Simulation summary

| formula | symmetry | case | method | remark | result | measured |
|---|---|---|---|---|---|---|
| β-Si3N4 | - | - | revPBE+D3(BJ) | doubtful: it includes the strain energy of another functional's geometry | energy of formation -1.2 eV/atom | formation enthalpy -828 kJ/mol (powder, 298.15 K, fluorine combustion calorimetry) |
| SnP2 | Pa-3, No. 205 | - | PBE+D3(BJ) | - | volume 21 Å³/atom | - |
| Al6N3PAs2 | Cm, No. 8 | - | PBEsol | - | lattice constant a 13.17 Å; lattice constant b 3.505 Å; lattice constant c 8.219 Å; density 3.494 g/cm³; mean distance to the nearest neighbour 2.036 Å; β of the conventional cell 105.5 ° | - |
| 2H-Si0.5Ge0.5 | - | uniaxial strain ε = -1% along [1-100] | PBE | without LO-TO splitting | top optical phonon 400 cm-1 | Si0.5Ge0.5 (diamond-type random alloy, Fd-3m): highest zone-centre phonon 490 cm⁻¹ (film, 300 K, Raman scattering) |
| SrZr3O6 | R32, No. 155 | external pressure of 15 GPa | r2SCAN | - | volume 12 Å³/atom | - |
| CuTe2Cl | - | two-dimensional crystal, strained +3.6% along both in-plane axes | PBEsol | - | energy relative to the unstrained cell 8.692 meV/atom; mean in-plane stress, positive in tension 0.796 N/m | - |
| InAlBN3 | P3m1, No. 156 | - | PBE | doubtful: the gap is so narrow that the bands may be inverted | mean electron mass 0.20 m_e | - |
| 27R-SiC | - | uniaxial strain ε = +0.8% along [11-20] | PBEsol | - | mean transverse strain -0.124 % | - |
| MgZnTe2 | P3m1 | - | r²SCAN+D3(BJ) | - | calculated smallest direct gap 1.906 eV | - |
| TaNbRu2 | P4/mmm | - | PBE | - | lowest optical phonon at the zone centre (negative if imaginary) 105.2 cm⁻¹ | - |
| Si3Ge2Sn | P3m1, No. 156 | (0001) biaxial strain, ε = +3.6% | LDA | - | calculated band gap 0.0 eV | - |
| Li2NiW2O8 | P-1, No. 2 | (010) biaxial strain, ε = -1.5% | SCAN | - | net moment 0.2 μB/atom | - |